Relaxed structures from a DFT study of Co on Hf's site in HfO2 (Pca21)

They can include metastable forms and reference structures, such as a clean host or a free molecule. Learned potentials proposed many of the starting structures, and made any amorphous part.

A periodic cell (CoHf31O64, net moment 3 μB), relaxed in HSE06:
96
Lattice="10.4923 0 0 5.2462 -10.0601 0 5.2462 0 -10.1175" pbc="T T T"
Hf 13.283 -6.191 -10.075
Hf 10.662 -3.872 -10.112
Hf 18.481 -6.235 -10.038
Co 10.815 -8.733 -9.895
O 19.851 -9.775 -8.983
O 14.524 -9.874 -8.874
O 11.924 -0.169 -8.873
O 6.623 -0.061 -8.919
O 11.902 -5.206 -8.824
O 17.144 -5.215 -8.832
O 9.272 -4.818 -8.842
O 14.52 -4.831 -8.838
O 16.451 -7.87 -8.325
O 13.832 -7.178 -8.274
O 5.96 -2.822 -8.329
O 11.203 -2.845 -8.338
O 8.545 -2.13 -8.299
O 13.825 -2.114 -8.305
O 8.559 -7.149 -8.24
O 11.207 -7.861 -8.127
Hf 5.083 -1.111 -7.655
Hf 12.963 -8.861 -7.57
Hf 18.204 -8.871 -7.611
Hf 15.574 -6.198 -7.556
Hf 7.698 -3.832 -7.572
Hf 12.949 -3.824 -7.569
Hf 10.327 -1.165 -7.605
Hf 10.313 -6.162 -7.532
O 9.105 -9.853 -6.377
O 6.487 -0.199 -6.361
O 11.727 -0.19 -6.354
O 14.359 -9.862 -6.347
O 6.454 -5.204 -6.308
O 11.711 -5.202 -6.29
O 9.071 -4.83 -6.297
O 14.321 -4.831 -6.308
O 7.172 -7.895 -5.792
O 15.049 -7.188 -5.753
O 7.16 -2.862 -5.775
O 12.403 -2.85 -5.782
O 4.548 -2.153 -5.813
O 9.798 -2.176 -5.812
O 12.45 -7.916 -5.711
O 9.798 -7.179 -5.716
Hf 10.674 -8.895 -5.069
Hf 15.92 -8.905 -5.075
Hf 5.408 -3.831 -5.059
Hf 8.058 -1.175 -5.076
Hf 13.3 -1.167 -5.086
Hf 8.036 -6.222 -5.034
Hf 13.293 -6.203 -5.025
Hf 10.661 -3.842 -5.014
O 9.262 -9.881 -3.819
O 14.525 -9.878 -3.844
O 6.643 -5.238 -3.775
O 11.914 -5.234 -3.765
O 9.281 -4.875 -3.779
O 14.542 -4.854 -3.775
O 6.643 -0.222 -3.817
O 11.896 -0.198 -3.829
O 3.322 -2.202 -3.282
O 8.594 -2.231 -3.32
O 5.95 -7.916 -3.241
O 11.17 -7.915 -3.242
O 8.528 -7.22 -3.196
O 13.843 -7.213 -3.196
O 5.947 -2.879 -3.244
O 11.208 -2.886 -3.215
Hf 5.113 -6.218 -2.563
Hf 7.647 -8.949 -2.505
Hf 12.936 -8.924 -2.549
Hf 10.298 -6.235 -2.516
Hf 7.708 -3.859 -2.53
Hf 12.947 -3.88 -2.497
Hf 5.057 -1.188 -2.545
Hf 10.309 -1.152 -2.5
O 14.175 -10.051 -1.412
O 9.074 -9.89 -1.277
O 1.25 -0.275 -1.299
O 6.39 -0.196 -1.271
O 6.446 -5.289 -1.23
O 11.681 -5.256 -1.239
O 3.842 -5.03 -1.237
O 9.062 -4.861 -1.249
O 4.496 -2.231 -0.76
O 12.434 -7.904 -0.718
O 9.736 -7.23 -0.709
O 1.945 -2.922 -0.693
O 7.151 -2.878 -0.741
O 9.78 -2.216 -0.728
O 7.129 -7.986 -0.562
O 4.661 -7.498 -0.541
Hf 10.654 -8.904 -0.006
Hf 10.658 -3.864 0.001
Hf 2.76 -1.163 -0.032
Hf 8.037 -1.167 -0.038

A periodic cell (CoHf31O64, net moment 5 μB), relaxed in HSE06:
96
Lattice="10.4923 0 0 5.2462 -10.0601 0 5.2462 0 -10.1175" pbc="T T T"
Hf 15.906 -8.898 -10.109
Hf 13.277 -6.217 -10.1
Hf 18.475 -6.184 -10.053
Hf 10.663 -3.86 -10.111
Hf 15.888 -3.857 -10.104
Co 10.821 -8.909 -9.924
O 14.542 -9.879 -8.865
O 19.812 -9.847 -8.914
O 9.283 -4.845 -8.853
O 11.914 -0.186 -8.854
O 11.902 -5.228 -8.838
O 17.144 -5.213 -8.833
O 14.527 -4.846 -8.838
O 6.677 -0.196 -8.82
O 11.195 -7.911 -8.282
O 16.462 -7.876 -8.325
O 8.574 -7.168 -8.271
O 13.826 -7.207 -8.294
O 5.955 -2.861 -8.3
O 11.208 -2.863 -8.319
O 8.581 -2.166 -8.303
O 13.829 -2.163 -8.301
Hf 12.957 -8.893 -7.573
Hf 18.22 -8.889 -7.611
Hf 10.326 -6.201 -7.562
Hf 15.566 -6.21 -7.565
Hf 7.703 -3.84 -7.566
Hf 12.951 -3.85 -7.574
Hf 10.335 -1.177 -7.588
Hf 5.08 -1.148 -7.616
O 9.096 -9.865 -6.344
O 14.349 -9.874 -6.339
O 6.457 -5.216 -6.314
O 11.709 -5.217 -6.302
O 9.085 -4.847 -6.318
O 14.325 -4.846 -6.313
O 6.472 -0.195 -6.316
O 11.728 -0.198 -6.324
O 7.172 -7.895 -5.799
O 12.418 -7.899 -5.763
O 9.795 -7.199 -5.757
O 15.035 -7.201 -5.767
O 7.167 -2.863 -5.772
O 12.41 -2.86 -5.771
O 4.539 -2.157 -5.782
O 9.795 -2.179 -5.793
Hf 15.924 -8.897 -5.066
Hf 8.041 -6.22 -5.052
Hf 5.411 -3.836 -5.065
Hf 8.054 -1.174 -5.059
Hf 13.289 -1.169 -5.053
Hf 10.661 -8.901 -5.05
Hf 13.279 -6.207 -5.042
Hf 10.665 -3.848 -5.028
O 9.269 -9.879 -3.8
O 14.524 -9.869 -3.827
O 6.647 -5.224 -3.791
O 11.906 -5.227 -3.772
O 9.274 -4.855 -3.791
O 14.529 -4.837 -3.795
O 6.646 -0.213 -3.797
O 11.893 -0.195 -3.772
O 5.958 -7.877 -3.287
O 3.315 -2.185 -3.251
O 8.587 -2.199 -3.281
O 11.189 -7.899 -3.242
O 8.559 -7.207 -3.229
O 13.84 -7.208 -3.224
O 5.946 -2.869 -3.246
O 11.196 -2.87 -3.22
Hf 5.099 -6.188 -2.594
Hf 7.652 -8.884 -2.483
Hf 12.944 -8.915 -2.546
Hf 10.308 -6.217 -2.523
Hf 12.935 -3.863 -2.503
Hf 7.701 -3.847 -2.525
Hf 5.055 -1.179 -2.528
Hf 10.309 -1.141 -2.49
O 14.206 -10.002 -1.368
O 9.058 -9.887 -1.265
O 3.829 -4.97 -1.256
O 9.055 -4.862 -1.258
O 6.402 -0.177 -1.261
O 6.416 -5.256 -1.248
O 11.68 -5.231 -1.239
O 1.179 -0.159 -1.206
O 7.144 -7.879 -0.696
O 12.496 -7.894 -0.713
O 4.595 -7.432 -0.682
O 9.796 -7.215 -0.713
O 1.924 -2.885 -0.701
O 7.155 -2.868 -0.729
O 4.51 -2.21 -0.739
O 9.78 -2.203 -0.72
Hf 2.769 -1.168 0
Hf 8.047 -1.163 -0.008

A periodic cell (CoHf31O64, charge +2, net moment 3 μB), relaxed in HSE06 with forces of up to 0.22 eV/Å left:
96
Lattice="10.4923 0 0 5.2462 -10.0601 0 5.2462 0 -10.1175" pbc="T T T"
Hf 15.938 -8.873 -10.079
Hf 10.699 -3.914 -10.099
Hf 18.51 -6.223 -10.048
Hf 8.144 -1.302 -9.979
Hf 13.253 -1.247 -10.036
Co 10.714 -8.649 -9.846
O 6.66 -0.073 -9.076
O 19.803 -9.811 -8.881
O 14.538 -4.851 -8.854
O 14.603 -9.911 -8.836
O 11.911 -5.254 -8.843
O 17.144 -5.193 -8.846
O 9.272 -4.808 -8.831
O 11.944 -0.188 -8.793
O 6.037 -2.782 -8.388
O 11.195 -7.9 -8.275
O 16.491 -7.862 -8.347
O 13.861 -7.226 -8.338
O 11.249 -2.861 -8.325
O 13.868 -2.186 -8.319
O 8.56 -7.146 -8.237
O 8.639 -2.167 -8.208
Hf 13.011 -8.916 -7.63
Hf 18.236 -8.865 -7.558
Hf 10.312 -6.16 -7.564
Hf 15.584 -6.199 -7.574
Hf 7.692 -3.866 -7.55
Hf 12.969 -3.882 -7.573
Hf 5.086 -1.129 -7.648
Hf 10.412 -1.182 -7.511
O 6.505 -0.198 -6.427
O 9.116 -9.874 -6.329
O 14.36 -9.87 -6.334
O 6.466 -5.203 -6.317
O 11.732 -5.222 -6.321
O 14.341 -4.862 -6.311
O 9.108 -4.83 -6.318
O 11.744 -0.181 -6.22
O 7.175 -7.889 -5.761
O 12.426 -7.904 -5.828
O 9.794 -7.194 -5.785
O 15.046 -7.222 -5.787
O 7.165 -2.865 -5.772
O 12.42 -2.848 -5.803
O 4.55 -2.153 -5.817
O 9.822 -2.157 -5.727
Hf 10.67 -8.901 -5.114
Hf 8.046 -6.195 -5.066
Hf 13.303 -6.229 -5.058
Hf 10.689 -3.871 -5.065
Hf 8.042 -1.164 -5.094
Hf 15.914 -8.875 -5.006
Hf 5.406 -3.824 -5.039
Hf 13.312 -1.181 -5.022
O 9.294 -9.854 -3.791
O 14.512 -9.89 -3.789
O 6.659 -5.225 -3.787
O 11.933 -5.24 -3.788
O 14.551 -4.872 -3.779
O 9.295 -4.839 -3.794
O 6.633 -0.203 -3.842
O 11.923 -0.232 -3.566
O 6.007 -7.857 -3.275
O 11.208 -7.868 -3.315
O 8.61 -7.171 -3.271
O 11.23 -2.912 -3.277
O 3.379 -2.235 -3.301
O 8.574 -2.203 -3.292
O 13.873 -7.228 -3.232
O 5.968 -2.87 -3.229
Hf 12.864 -8.851 -2.606
Hf 10.262 -1.313 -2.602
Hf 7.76 -8.786 -2.525
Hf 5.119 -6.212 -2.538
Hf 10.353 -6.173 -2.536
Hf 7.705 -3.889 -2.527
Hf 12.982 -3.892 -2.527
Hf 5.049 -1.194 -2.52
O 8.896 -10.026 -1.27
O 14.193 -9.931 -1.276
O 6.485 -5.268 -1.26
O 9.096 -4.878 -1.26
O 6.43 -0.17 -1.262
O 15.573 -9.689 -1.198
O 11.711 -5.183 -1.244
O 3.845 -4.951 -1.238
O 12.424 -7.867 -0.765
O 9.757 -7.285 -0.796
O 1.87 -2.737 -0.827
O 9.765 -2.17 -0.761
O 7.158 -7.986 -0.704
O 7.177 -2.898 -0.718
O 4.562 -2.248 -0.713
O 4.655 -7.258 -0.476
Hf 8.046 -6.254 -0.004
Hf 10.656 -3.843 -0.001

A periodic cell (CoHf31O64, charge +2, net moment 1 μB), relaxed in HSE06 with forces of up to 0.31 eV/Å left:
96
Lattice="10.4923 0 0 5.2462 -10.0601 0 5.2462 0 -10.1175" pbc="T T T"
Hf 15.934 -8.879 -10.08
Hf 13.283 -6.242 -10.101
Hf 10.698 -3.911 -10.094
Hf 13.256 -1.235 -10.061
Hf 18.536 -6.246 -10.05
Hf 8.144 -1.309 -9.974
Co 10.759 -8.684 -9.85
O 6.648 -0.067 -9.086
O 19.852 -9.733 -8.924
O 14.534 -4.843 -8.857
O 14.599 -9.911 -8.837
O 11.919 -5.238 -8.839
O 17.147 -5.194 -8.847
O 9.282 -4.807 -8.827
O 11.961 -0.177 -8.798
O 16.489 -7.86 -8.351
O 6.038 -2.776 -8.39
O 11.224 -7.888 -8.275
O 13.868 -7.218 -8.332
O 11.252 -2.85 -8.324
O 13.872 -2.145 -8.323
O 8.55 -7.124 -8.207
O 8.639 -2.17 -8.208
Hf 5.101 -1.11 -7.662
Hf 13.005 -8.902 -7.626
Hf 18.24 -8.852 -7.556
Hf 10.325 -6.174 -7.567
Hf 15.592 -6.193 -7.574
Hf 12.971 -3.863 -7.574
Hf 7.698 -3.874 -7.549
Hf 10.412 -1.177 -7.512
O 6.511 -0.197 -6.429
O 9.12 -9.874 -6.348
O 14.366 -9.867 -6.333
O 6.469 -5.202 -6.315
O 11.741 -5.22 -6.324
O 14.347 -4.851 -6.314
O 9.108 -4.828 -6.309
O 11.745 -0.18 -6.226
O 7.177 -7.89 -5.759
O 12.433 -7.908 -5.811
O 9.801 -7.191 -5.774
O 15.051 -7.218 -5.789
O 7.168 -2.866 -5.77
O 12.422 -2.845 -5.805
O 4.554 -2.153 -5.826
O 9.826 -2.158 -5.729
Hf 10.671 -8.899 -5.116
Hf 8.045 -6.196 -5.065
Hf 13.309 -6.224 -5.06
Hf 10.686 -3.877 -5.068
Hf 8.046 -1.166 -5.096
Hf 15.914 -8.873 -5.008
Hf 5.411 -3.825 -5.035
Hf 13.318 -1.177 -5.032
O 9.287 -9.851 -3.794
O 14.512 -9.892 -3.797
O 6.658 -5.231 -3.779
O 11.931 -5.247 -3.791
O 14.551 -4.876 -3.776
O 9.294 -4.848 -3.788
O 6.631 -0.205 -3.844
O 11.926 -0.237 -3.575
O 6 -7.865 -3.266
O 11.198 -7.875 -3.308
O 8.592 -7.18 -3.26
O 11.231 -2.917 -3.279
O 3.379 -2.239 -3.309
O 8.572 -2.207 -3.292
O 13.867 -7.232 -3.235
O 5.965 -2.868 -3.226
Hf 12.863 -8.853 -2.604
Hf 10.261 -1.315 -2.607
Hf 7.744 -8.803 -2.534
Hf 5.108 -6.227 -2.515
Hf 10.345 -6.183 -2.531
Hf 7.702 -3.89 -2.526
Hf 12.979 -3.899 -2.527
Hf 5.044 -1.196 -2.522
O 8.876 -10.024 -1.27
O 14.213 -9.925 -1.288
O 9.089 -4.885 -1.252
O 6.428 -0.176 -1.263
O 15.602 -9.7 -1.217
O 6.488 -5.276 -1.25
O 11.702 -5.192 -1.249
O 3.847 -4.952 -1.237
O 12.396 -7.865 -0.769
O 9.697 -7.315 -0.802
O 1.872 -2.741 -0.829
O 9.766 -2.173 -0.762
O 7.179 -2.893 -0.717
O 4.559 -2.247 -0.715
O 7.054 -8.028 -0.642
O 4.627 -7.277 -0.461
Hf 10.666 -3.847 -0.005

A periodic cell (CoHf31O64, charge +3), relaxed in DD-RSH-CAM with forces of up to 0.14 eV/Å left:
96
Lattice="10.4923 0 0 5.2462 -10.0601 0 5.2462 0 -10.1175" pbc="T T T"
Hf 13.332 -6.122 -10.072
Hf 10.691 -3.899 -10.093
Hf 15.893 -3.798 -10.11
Hf 15.951 -8.826 -10.033
Hf 18.403 -6.134 -10.002
Hf 8.127 -1.327 -9.954
Hf 13.265 -1.242 -10.02
Co 10.793 -8.928 -9.693
O 6.684 -0.147 -8.977
O 14.632 -9.926 -8.864
O 19.865 -9.854 -8.861
O 14.521 -4.855 -8.856
O 11.905 -5.234 -8.837
O 17.12 -5.157 -8.814
O 9.264 -4.822 -8.847
O 11.986 -0.136 -8.797
O 16.541 -7.794 -8.375
O 8.642 -7.205 -8.391
O 13.88 -7.245 -8.384
O 6.042 -2.781 -8.38
O 11.264 -2.832 -8.361
O 13.885 -2.202 -8.328
O 11.228 -7.96 -8.167
O 8.662 -2.184 -8.202
Hf 13.006 -8.886 -7.57
Hf 18.281 -8.854 -7.56
Hf 10.334 -6.218 -7.579
Hf 5.103 -1.156 -7.594
Hf 15.572 -6.194 -7.537
Hf 12.946 -3.863 -7.549
Hf 7.71 -3.848 -7.516
Hf 10.416 -1.178 -7.512
O 6.506 -0.193 -6.374
O 9.112 -9.888 -6.314
O 14.373 -9.881 -6.332
O 6.457 -5.19 -6.311
O 11.721 -5.226 -6.313
O 9.1 -4.857 -6.319
O 14.329 -4.863 -6.314
O 11.747 -0.167 -6.25
O 7.168 -7.865 -5.812
O 12.446 -7.912 -5.764
O 9.772 -7.216 -5.813
O 15.032 -7.224 -5.806
O 7.152 -2.845 -5.777
O 12.394 -2.839 -5.823
O 4.527 -2.172 -5.813
O 9.81 -2.171 -5.743
Hf 10.681 -8.888 -5.1
Hf 8.045 -6.196 -5.071
Hf 10.672 -3.875 -5.056
Hf 8.04 -1.152 -5.08
Hf 15.909 -8.881 -5.033
Hf 13.295 -6.219 -5.034
Hf 5.409 -3.816 -5.042
Hf 13.293 -1.196 -5.043
O 14.514 -9.884 -3.798
O 9.276 -9.845 -3.779
O 6.664 -5.194 -3.795
O 11.933 -5.234 -3.767
O 9.297 -4.848 -3.787
O 14.544 -4.848 -3.789
O 6.63 -0.19 -3.816
O 11.91 -0.223 -3.648
O 6.046 -7.842 -3.326
O 11.219 -7.848 -3.308
O 8.613 -7.18 -3.301
O 11.244 -2.902 -3.28
O 3.365 -2.23 -3.308
O 8.573 -2.198 -3.309
O 13.914 -7.232 -3.238
O 5.96 -2.842 -3.241
Hf 7.769 -8.843 -2.659
Hf 12.874 -8.836 -2.59
Hf 5.161 -6.176 -2.606
Hf 10.247 -1.306 -2.616
Hf 10.328 -6.18 -2.534
Hf 7.704 -3.853 -2.52
Hf 12.971 -3.885 -2.515
Hf 5.039 -1.207 -2.511
O 8.654 -10.013 -1.269
O 14.211 -9.95 -1.266
O 6.509 -5.208 -1.278
O 9.095 -4.859 -1.255
O 6.348 -0.103 -1.253
O 15.619 -9.807 -1.179
O 11.665 -5.182 -1.218
O 3.843 -5.076 -1.24
O 12.468 -7.816 -0.772
O 9.602 -7.35 -0.826
O 1.872 -2.779 -0.8
O 9.733 -2.204 -0.791
O 5.313 -7.357 -0.652
O 7.146 -2.849 -0.739
O 4.523 -2.259 -0.747
O 6.682 -7.815 -0.634

A periodic cell (CoHf31O64, charge +3, net moment 4 μB), relaxed in DD-RSH-CAM with forces of up to 0.21 eV/Å left:
96
Lattice="10.4923 0 0 5.2462 -10.0601 0 5.2462 0 -10.1175" pbc="T T T"
Hf 13.337 -6.126 -10.082
Hf 10.687 -3.904 -10.094
Hf 15.889 -3.793 -10.11
Hf 15.948 -8.828 -10.039
Hf 18.386 -6.135 -10.004
Hf 8.133 -1.316 -9.953
Hf 13.239 -1.27 -10.009
Co 10.672 -8.893 -9.639
O 6.729 -0.113 -8.988
O 14.638 -9.925 -8.859
O 14.526 -4.854 -8.852
O 19.824 -9.911 -8.837
O 11.906 -5.231 -8.84
O 17.119 -5.157 -8.807
O 9.252 -4.827 -8.837
O 11.972 -0.145 -8.791
O 8.699 -7.262 -8.459
O 16.56 -7.786 -8.378
O 13.896 -7.242 -8.387
O 6.045 -2.776 -8.381
O 11.266 -2.832 -8.363
O 13.884 -2.231 -8.322
O 8.667 -2.187 -8.204
O 11.254 -7.898 -8.11
Hf 13.013 -8.875 -7.569
Hf 18.261 -8.862 -7.552
Hf 10.332 -6.189 -7.559
Hf 5.098 -1.192 -7.558
Hf 15.573 -6.19 -7.537
Hf 12.944 -3.872 -7.543
Hf 7.704 -3.842 -7.516
Hf 10.411 -1.181 -7.512
O 6.5 -0.191 -6.381
O 9.103 -9.887 -6.305
O 14.367 -9.883 -6.337
O 6.457 -5.188 -6.306
O 11.721 -5.225 -6.302
O 14.328 -4.865 -6.308
O 9.091 -4.849 -6.316
O 11.743 -0.163 -6.245
O 7.166 -7.857 -5.828
O 9.761 -7.207 -5.808
O 15.03 -7.225 -5.81
O 7.133 -2.832 -5.788
O 12.389 -2.834 -5.818
O 4.519 -2.173 -5.808
O 12.465 -7.929 -5.719
O 9.808 -2.168 -5.735
Hf 10.676 -8.888 -5.104
Hf 8.042 -6.194 -5.065
Hf 8.031 -1.146 -5.086
Hf 15.901 -8.879 -5.033
Hf 13.299 -6.224 -5.019
Hf 10.67 -3.869 -5.048
Hf 5.406 -3.824 -5.035
Hf 13.282 -1.189 -5.026
O 14.501 -9.88 -3.804
O 9.275 -9.845 -3.783
O 6.662 -5.191 -3.798
O 11.933 -5.232 -3.76
O 9.293 -4.844 -3.786
O 14.546 -4.847 -3.779
O 6.622 -0.194 -3.82
O 11.902 -0.221 -3.641
O 6.052 -7.836 -3.351
O 11.204 -7.845 -3.307
O 8.614 -7.176 -3.303
O 11.245 -2.904 -3.274
O 3.357 -2.229 -3.303
O 8.563 -2.202 -3.322
O 13.922 -7.233 -3.225
O 5.956 -2.843 -3.243
Hf 7.768 -8.83 -2.646
Hf 12.86 -8.836 -2.603
Hf 5.177 -6.18 -2.606
Hf 10.227 -1.31 -2.625
Hf 10.329 -6.175 -2.536
Hf 7.699 -3.854 -2.522
Hf 12.975 -3.886 -2.511
Hf 5.031 -1.199 -2.51
O 8.687 -10.021 -1.274
O 14.136 -9.976 -1.277
O 6.51 -5.187 -1.285
O 9.099 -4.85 -1.253
O 6.335 -0.106 -1.25
O 15.54 -9.796 -1.231
O 11.668 -5.172 -1.22
O 3.854 -5.1 -1.229
O 12.469 -7.819 -0.778
O 9.635 -7.33 -0.823
O 1.873 -2.777 -0.794
O 4.522 -2.274 -0.752
O 9.727 -2.199 -0.791
O 6.87 -7.828 -0.746
O 5.488 -7.38 -0.706
O 7.138 -2.854 -0.743

A periodic cell (CoHf31O64, charge +1, net moment 2 μB), relaxed in DD-RSH-CAM with forces of up to 0.22 eV/Å left:
96
Lattice="10.4923 0 0 5.2462 -10.0601 0 5.2462 0 -10.1175" pbc="T T T"
Hf 15.902 -8.876 -10.102
Hf 10.663 -3.856 -10.092
Hf 15.917 -3.815 -10.101
Hf 13.282 -1.157 -10.111
Hf 18.461 -6.189 -10.038
Hf 13.34 -6.058 -10.046
Co 10.883 -8.999 -9.867
O 14.53 -9.864 -8.867
O 19.786 -9.898 -8.878
O 11.901 -0.16 -8.857
O 6.656 -0.145 -8.852
O 11.922 -5.177 -8.81
O 17.167 -5.179 -8.824
O 9.296 -4.853 -8.844
O 14.559 -4.826 -8.831
O 11.235 -7.884 -8.346
O 16.48 -7.844 -8.349
O 8.595 -7.191 -8.309
O 13.845 -7.18 -8.304
O 5.976 -2.817 -8.325
O 11.199 -2.833 -8.333
O 13.82 -2.183 -8.303
O 8.572 -2.147 -8.328
Hf 18.224 -8.888 -7.606
Hf 12.97 -8.847 -7.558
Hf 10.323 -6.204 -7.558
Hf 7.709 -3.819 -7.551
Hf 5.046 -1.162 -7.589
Hf 10.325 -1.161 -7.587
Hf 15.581 -6.206 -7.546
Hf 12.932 -3.824 -7.53
O 9.076 -9.879 -6.325
O 14.337 -9.868 -6.337
O 6.444 -5.193 -6.305
O 11.682 -5.202 -6.284
O 9.067 -4.858 -6.315
O 14.307 -4.854 -6.306
O 6.462 -0.168 -6.342
O 11.708 -0.181 -6.327
O 7.15 -7.88 -5.81
O 12.399 -7.873 -5.786
O 9.773 -7.22 -5.802
O 15.021 -7.206 -5.773
O 7.145 -2.84 -5.779
O 12.376 -2.847 -5.772
O 4.511 -2.175 -5.794
O 9.766 -2.187 -5.82
Hf 10.658 -8.89 -5.057
Hf 15.91 -8.892 -5.061
Hf 8.038 -6.221 -5.05
Hf 5.406 -3.831 -5.054
Hf 8.049 -1.165 -5.061
Hf 13.276 -1.186 -5.057
Hf 13.27 -6.198 -5.027
Hf 10.642 -3.835 -5.011
O 9.267 -9.889 -3.804
O 14.53 -9.878 -3.824
O 6.657 -5.208 -3.782
O 11.908 -5.214 -3.76
O 9.28 -4.873 -3.783
O 14.529 -4.84 -3.795
O 6.644 -0.199 -3.804
O 11.898 -0.201 -3.785
O 5.999 -7.876 -3.272
O 11.197 -7.878 -3.274
O 8.586 -7.232 -3.275
O 3.327 -2.193 -3.265
O 8.596 -2.205 -3.3
O 13.867 -7.219 -3.221
O 5.953 -2.861 -3.248
O 11.2 -2.854 -3.224
Hf 7.708 -8.931 -2.591
Hf 5.113 -6.182 -2.603
Hf 12.933 -8.907 -2.537
Hf 10.312 -6.216 -2.519
Hf 12.934 -3.863 -2.502
Hf 7.707 -3.829 -2.528
Hf 5.062 -1.187 -2.523
Hf 10.295 -1.133 -2.472
O 14.176 -9.999 -1.363
O 9.025 -9.886 -1.273
O 9.083 -4.815 -1.256
O 6.374 -0.158 -1.26
O 6.443 -5.304 -1.21
O 11.672 -5.215 -1.229
O 3.835 -5.001 -1.25
O 1.16 -0.095 -1.204
O 7.285 -7.857 -0.702
O 12.444 -7.864 -0.736
O 4.725 -7.479 -0.693
O 9.711 -7.223 -0.726
O 1.918 -2.854 -0.732
O 7.143 -2.875 -0.74
O 4.503 -2.215 -0.75
O 9.773 -2.18 -0.719
Hf 2.787 -1.174 -0.007

A periodic cell (CoHf31O64, net moment 1 μB), relaxed in DD-RSH-CAM with forces of up to 0.17 eV/Å left:
96
Lattice="10.4923 0 0 5.2462 -10.0601 0 5.2462 0 -10.1175" pbc="T T T"
Hf 15.905 -8.874 -10.093
Hf 13.277 -6.206 -10.081
Hf 18.475 -6.175 -10.057
Hf 10.663 -3.846 -10.101
Hf 15.889 -3.846 -10.095
Hf 8.027 -1.187 -10.087
Hf 13.298 -1.162 -10.112
Co 10.93 -8.922 -9.906
O 14.577 -9.891 -8.854
O 19.879 -9.873 -8.934
O 9.305 -4.858 -8.851
O 11.924 -5.202 -8.829
O 17.161 -5.191 -8.829
O 14.543 -4.857 -8.833
O 6.742 -0.21 -8.774
O 11.95 -0.155 -8.847
O 11.221 -7.889 -8.346
O 16.485 -7.852 -8.34
O 8.596 -7.179 -8.305
O 13.851 -7.22 -8.314
O 5.98 -2.84 -8.324
O 11.236 -2.836 -8.337
O 8.618 -2.194 -8.321
O 13.857 -2.17 -8.314
Hf 12.978 -8.889 -7.553
Hf 18.242 -8.871 -7.606
Hf 10.329 -6.201 -7.562
Hf 15.575 -6.209 -7.555
Hf 7.71 -3.836 -7.556
Hf 12.957 -3.834 -7.561
Hf 10.352 -1.177 -7.576
Hf 5.1 -1.143 -7.61
O 9.088 -9.872 -6.349
O 14.342 -9.887 -6.333
O 6.443 -5.195 -6.308
O 11.692 -5.195 -6.3
O 9.071 -4.862 -6.317
O 14.312 -4.856 -6.31
O 6.462 -0.169 -6.301
O 11.721 -0.178 -6.313
O 7.161 -7.873 -5.818
O 12.39 -7.867 -5.798
O 9.776 -7.214 -5.787
O 15.017 -7.212 -5.782
O 7.154 -2.842 -5.792
O 12.396 -2.839 -5.784
O 4.524 -2.164 -5.795
O 9.781 -2.187 -5.812
Hf 15.923 -8.886 -5.055
Hf 5.409 -3.819 -5.056
Hf 10.65 -8.895 -5.042
Hf 8.036 -6.217 -5.041
Hf 13.27 -6.203 -5.035
Hf 10.657 -3.837 -5.018
Hf 8.049 -1.174 -5.048
Hf 13.288 -1.162 -5.047
O 9.277 -9.886 -3.797
O 14.535 -9.876 -3.83
O 6.659 -5.198 -3.785
O 11.915 -5.206 -3.77
O 9.286 -4.868 -3.786
O 14.535 -4.841 -3.801
O 6.655 -0.193 -3.79
O 11.905 -0.176 -3.749
O 11.194 -7.872 -3.273
O 5.965 -7.848 -3.301
O 5.954 -2.848 -3.259
O 3.327 -2.194 -3.273
O 8.598 -2.209 -3.303
O 8.56 -7.216 -3.238
O 13.848 -7.21 -3.232
O 11.202 -2.849 -3.239
Hf 5.093 -6.172 -2.589
Hf 7.64 -8.87 -2.463
Hf 12.928 -8.904 -2.538
Hf 10.306 -6.215 -2.514
Hf 7.703 -3.835 -2.515
Hf 12.932 -3.848 -2.502
Hf 5.05 -1.176 -2.515
Hf 10.296 -1.137 -2.477
O 14.148 -10.036 -1.393
O 9.004 -9.911 -1.26
O 3.809 -4.941 -1.258
O 9.041 -4.869 -1.251
O 6.356 -0.138 -1.258
O 6.405 -5.238 -1.242
O 11.664 -5.205 -1.237
O 1.109 -0.102 -1.172
O 4.506 -2.215 -0.75
O 7.108 -7.869 -0.672
O 12.474 -7.864 -0.735
O 4.567 -7.384 -0.73
O 9.767 -7.227 -0.734
O 1.9 -2.846 -0.732
O 7.142 -2.845 -0.747
O 9.765 -2.217 -0.738
